Simulation summary

BaMg2Mo3O12 (P213)
functional: r2SCAN+U
enthalpy of formation: -2.4 eV atom⁻¹

Hf2Au2Sn (P42/mnm)
functional: r2SCAN
net spin moment: 0.1 μ_B/atom

Cs2FeBr6 (Fm-3m)
functional: r2SCAN+rVV10
crystallographic density D_x: 4.60 g/cc
ΔE vs. competing phases: 44 meV per atom
atomization energy per atom: 2.97 eV atom⁻¹
DOS(E_F): 0.47 per eV per atom

GdWO3N (Cc)
functional: r2SCAN+rVV10
crystallographic density D_x: 8.74 g/cc
ΔE vs. competing phases: 45 meV per atom
atomization energy per atom: 6.90 eV atom⁻¹

BaSrTi2Se6 (C2)
functional: r2SCAN
enthalpy of formation: -1.7 eV atom⁻¹

Ca2YH7 (P-3m1)
functional: r2SCANh
calculated band gap: 0.0 eV

Co2O3 (Pm)
functional: r2SCAN+U
calculated minimum direct band gap: 1.09 eV

KEuCo2O6 (P4/mmm)
functional: r2SCAN
calculated band gap: 0.0 eV

NaMnP (P4/nmm)
functional: r2SCAN+rVV10
maximum local magnetic moment: 3.73 μB
saturation magnetisation μ_0M_s: 0.00 T
energy change from FM to the most stable non-FM ordering: -546.1 meV per magnetic atom
measured: ordered moment 3.63 μB (powder, for Mn, 15 K, neutron diffraction)

TmBi2O4Cl (P4/mmm)
functional: r2SCAN+rVV10
volume: 16 Å3/atom
measured: volume 16.29 Å³/atom (diffraction)

beta-In(IO3)3
functional: r2SCAN+rVV10
net spin moment: 0.0 μ_B/atom

LiScZrO4 (Pca21)
functional: r2SCAN
net spin moment: 0.0 μ_B/atom

KRaTeF (P4/nmm)
functional: HSE06
enthalpy of formation: -2.3 eV atom⁻¹

Eu2SF2 (P-3m1)
functional: r2SCAN+U, with Eu²⁺ and U = 5 eV
energy position of the first unoccupied 4f state from r²SCAN+U: 11.8 eV
position of the highest occupied 4f level (r2SCAN+U): 1.4 eV

CuFeO(PO4) (C2/c)
functional: a study of an altermagnet's splitting in HSE06 (with r2SCAN's k-mesh correction)
remark: from a coarse k-mesh
HSE06 mean altermagnetic band splitting: 0.085 eV

Na2RaSb2 (I4/mmm)
functional: r2SCAN+rVV10
enthalpy of formation: -0.8 eV atom⁻¹

NaTaWO6 (Imma)
functional: r2SCAN
net spin moment: 0.0 μ_B/atom

Mo7MnC4 (P1)
functional: r2SCAN
calculated band gap: 0.0 eV

Ti2TaAlC2 (P63/mmc)
functional: r2SCAN
net spin moment: 0.0 μ_B/atom

demicheleite-(I) (BiSI)
functional: r2SCAN
crystallographic density D_x: 6.22 g/cc
ΔE vs. competing phases: -11 meV per atom
atomization energy per atom: 2.65 eV atom⁻¹
measured: density 6.6 g/cm³ (paraelectric phase I)

Rb2Bi2TiS6 (P-31m)
functional: r2SCAN+rVV10
enthalpy of formation: -1.1 eV atom⁻¹

chalcopyrite CaGeN2
functional: an optimally tuned hybrid (PBE-based)
tuned short-range exact-exchange mixing parameter: 20.6 %
Wannier function spread (tuning orbital): 1.63 Å²

NaPt3B (P6/mmm)
functional: r2SCAN
crystallographic density D_x: 13.91 g/cc
ΔE vs. competing phases: -70 meV per atom
atomization energy per atom: 5.37 eV atom⁻¹
DOS(E_F): 0.271 per eV per atom

Re5Os3Pd4 (P3m1), (0001) surface
functional: r2SCAN
surface formation energy: 1.5 J/m²

LiScSe2 (Fd-3m)
functional: r2SCAN+rVV10
net spin moment: 0.0 μ_B/atom

LiPO3 (Cc)
functional: G₀W₀@r2SCAN
calculated E_g,dir − E_g (G0W0, no excitonic effects): 0.00 eV

SrCa2SnS4 (P2/m)
functional: r2SCAN+rVV10
ΔE vs. competing phases: 55 meV per atom

NaBeP (P63/mmc)
functional: r2SCAN
net spin moment: 0.0 μ_B/atom

KInBr2 (Pnma), gap: G0W0, wavelength: 589, thickness: 500
functional: r2SCAN+rVV10 with independent particles and G0W0's gap, where absorption reaches 1 per μm
remark: by direct transitions alone, 0.06 eV above the indirect gap
E(α = 1 μm⁻¹): 4.18 eV

RbNb(AsO4)2 (C2/m)
functional: r2SCAN
net spin moment: 0.0 μ_B/atom

Ba4ZrTi3O12 (R3m)
functional: r2SCANh
enthalpy of formation: -3.5 eV atom⁻¹

ScMg5Au4 (Pmn21)
functional: r2SCAN
volume: 19 Å3/atom